SevenNet-l3i5 (machine-learned potential) gives monoclinic ZrO2 [P21/c] a mean atomic volume of 12 Å³ per atom. Experiment gives it a volume of 11.70 Å³/atom (diffraction).

PBE predicts that CuAu-ordered GaAlAs2 [P-4m2] has a mean atomic volume of 24 Å³ per atom.

r2SCAN gives ordered Ga0.25Al0.75P0.25As0.75 [No. 6] a mean atomic volume of 22 Å³ per atom.

LDA gives rock-salt HfN [No. 225] a mean atomic volume of 11 Å³ per atom. Experiment gives it a volume of 11.53 Å³/atom (diffraction).

revPBE predicts that ordered Hf0.5Zr2.5N4 [No. 166] has a mean atomic volume of 14 Å³ per atom.

PET-OMat-S (machine-learned potential) predicts that TiHfC [No. 65] has a mean atomic volume of 15 Å³ per atom.

PET-MAD-S 1.6 (machine-learned potential) gives Sr2F3Cl [No. 160] a mean atomic volume of 20 Å³ per atom.

SevenNet-0 (machine-learned potential) gives PdNi2CoSi8 [No. 25] a mean atomic volume of 14 Å³ per atom.

WC predicts that InGa5AsP2Sb3 [Cm] has a mean atomic volume of 26 Å³ per atom.

PET-OMat-S (machine-learned potential) gives Pb2Si4C3Ge3 [No. 8] a mean atomic volume of 17 Å³ per atom.

SevenNet-l3i5 (machine-learned potential) predicts that AgNiIn4 [I422] has a mean atomic volume of 21 Å³ per atom.

PBE predicts that antifluorite Li2S [Fm-3m] has a mean atomic volume of 16 Å³ per atom. As measured, it has a volume of 15.62 Å³/atom (diffraction).

PBE+D3(BJ) gives Bi3SbTe6 [No. 8] a mean atomic volume of 33 Å³ per atom.

r2SCAN predicts that defect chalcopyrite Ga2ZnSe4 [No. 82] has a mean atomic volume of 24 Å³ per atom.

PBE+D3(BJ) predicts that ordered CdTe0.75Se0.25 [No. 215] has a mean atomic volume of 34 Å³ per atom.

rVV10 gives Mo3VS8 [No. 6] a mean atomic volume of 18 Å³ per atom.

PBE predicts that YCl3 [No. 176] has a mean atomic volume of 31 Å³ per atom. When YCl3 (C2/m) is measured, the volume is 31.05 Å³/atom (diffraction).

PBE predicts that CeLaO2Te [No. 107] has a mean atomic volume of 22 Å³ per atom.

SevenNet-l3i5 (machine-learned potential) predicts that Si6SnC5 [No. 157] has a mean atomic volume of 13 Å³ per atom.

LDA gives Hf2CN [No. 123] a mean atomic volume of 12 Å³ per atom.

AM05 predicts that PbCaZr2O6 [I-42m] has a mean atomic volume of 13 Å³ per atom.

PBE gives Sn4PbTe5 [No. 139] a mean atomic volume of 33 Å³ per atom.

PBEsol predicts that VTaTi2Ge2Si6 [No. 5] has a mean atomic volume of 14 Å³ per atom.

PET-OMAD-S (machine-learned potential) predicts that Na3AsSe4 [No. 114] has a mean atomic volume of 24 Å³ per atom.